Computed values

Calculations on NiRhBO₅ (P1̄) with r2SCAN+U yield a bulk modulus K of 172 GPa.
Measurements on GeTe (R3m) find a bulk modulus of 35 GPa (synchrotron powder XRD in a diamond anvil cell). Calculations on α-germanium(II) telluride (R3m) with r2SCAN+rVV10 yield a bulk modulus K of 37 GPa.